First-principles data

V4CrOs [Cmmm, orthorhombic] was studied in r2SCAN, where its mass density equals 9.53 g/cm3, its E_compound − E_competing phases equals 29 meV per atom, its energy of cohesion equals 5.32 eV atom⁻¹ and its N(EF) equals 0.46 per eV per atom.

Within Boltzmann equation in r2SCAN, AgSnF6 [P-1, triclinic] is found to have a coherence fraction κC/(κP + κC) at 300 K from r2SCAN BTE calculations of 12.00 % and a mean relative spectral width of the phonon modes at 300 K from Boltzmann transport theory at the r²SCAN level of 5.00 %.

Within linear response in r2SCAN, Zr4SiC2 [Cmcm, orthorhombic] is found to have an electron-phonon coupling strength of 0.44.

Within r2SCAN with the gap of HSE06, with independent particles, Ga3AlP4 [I-42m, tetragonal] is found to have a max. principal RI (λ = 1550 nm) of 2.94.

Within r2SCAN, Ba2Cd6Sn3 [P-62m, hexagonal] is found to have a bulk resistivity at room temperature of 111.8 μΩ-cm.

Within HSE06, PbCd6O8 [Fm-3m, cubic] (temperature: 300) is found to have a phonon thermal conductivity along c at 300 K from Boltzmann transport calculations with the HSE06 hybrid functional of 3.16 W/m·K.

Within r2SCAN, the Sc2V3O8 (111) surface [C2/m, monoclinic] is found to have a surface energy per unit area of 1.29 J/m2.

Cs2Zn3F8 [Cmmm, orthorhombic] was studied in HSE06, where its calculated band gap equals 6.05 eV.

Rb2SnO2 [P212121, orthorhombic] was studied in at 0 K, r2SCAN+rVV10, where its maximum clamped Pockels coefficient r^S equals 0.57 pm/V, its maximum clamped electro-optic figure of merit n³r equals 3.9 pm/V and its clamped n³r/ε in the optimal direction (ε parallel to the applied field) equals 0.59 pm/V.

Ca4MgAl2Si3O14 [P1] was studied in r2SCAN, where its B0 equals 100 GPa.

GaAlSb2 [R3m, rhombohedral] (gap: own, wavelength: 365, period: 100, width: 30, height: 150) was studied in r2SCAN+rVV10, with independent particles, where its index of refraction of the film at 365 nm equals 4.50 and its thin-film extinction coefficient (k) at λ = 365 nm equals 2.09.

Sc2InS4 [Fd-3m] was studied in r2SCAN (remark: without scattering by electrons; metallic, and in good metals electrons carry most of the heat; the lattice part leaves out scattering by electrons, so may be too high), where its aa component of the lattice thermal conductivity tensor at 300 K (BTE with r2SCAN force constants) equals 3.68 W/m·K, its κ_lat,b (300 K, BTE, r2SCAN) equals 3.68 W/m·K, its κph ∥ c (300 K, BTE, r2SCAN) equals 3.68 W/m·K, its κL (avg., isotopically pure, 300 K, r2SCAN-BTE) equals 3.69 W/m·K and its highest principal lattice thermal conductivity (LTC) at 300 K from an r2SCAN phonon BTE calculation equals 3.68 W/m·K.

Within r2SCAN, for the best-conducting or the mean polarisation, Y4MnGa12 [Im-3m] is found to have an energy ħω_pl of the lowest plasma resonance (highest-conductivity or mean polarisation) of 14.33 eV.

Within phonons at Γ and the response to a field (r2SCAN+rVV10), tetradymite Bi2Te2S is found to have an εs (AMSET input) of 59.8 and an effective polar-mode energy Epo of 23 meV.

Within r2SCAN, CsLaZnTe3 [Cmcm, orthorhombic] is found to have a B0 of 18 GPa.

Within r2SCAN+DMFT at 1200 K with a fixed double counting, tau-Co20Al3B6 (double counting: fixed, bands: r2scan, kelvin: 1200) is found to have a resistivity change with the assumed scattering rate scaled by 0.1 of 26 % and an electronic thermal conductivity κe in the paramagnetic state at 1200 K from DMFT of 25.0 W/m·K.

Within r2SCAN, Ti2O(PO4)2 [C2/m, monoclinic] is found to have a formation energy from the elements of -2.84 eV atom⁻¹.

Within r2SCAN+rVV10, BaCu2GeS4 [P3121, trigonal] is found to have a V/N of 21.3 Å³ per atom. As measured, BaCu2GeS4 (P31) has a volume of 21.65 Å³/atom (diffraction).

the Tb2Rh6Si (311) surface [Fm-3m, cubic] was studied in r2SCAN, where its work function φ equals 4.11 eV.

CsCuHfTe3 [P21/m, monoclinic] was studied in HSE06, where its maximum directional lattice thermal conductivity κ_lat at T = 300 K (BTE with HSE06 force constants) equals 1.16 W/m·K.

pyrochlore Bi2Pt2O7 was studied in r2SCANh, where its formation energy from the elements equals -0.94 eV atom⁻¹.

Within r2SCAN+U+rVV10, Cu2CoTeO6 [I212121, orthorhombic] is found to have a formation energy from the elements of -1.08 eV atom⁻¹.

the ScRuZn2 (112) surface [I4/mmm, tetragonal] was studied in r2SCAN, where its work function φ equals 4.38 eV.

Within r2SCAN, pyrochlore Y2Hf2O7 is found to have a mass density of 7.51 g/cm3, an E_compound − E_competing phases of 34 meV per atom and an energy of cohesion of 7.55 eV atom⁻¹.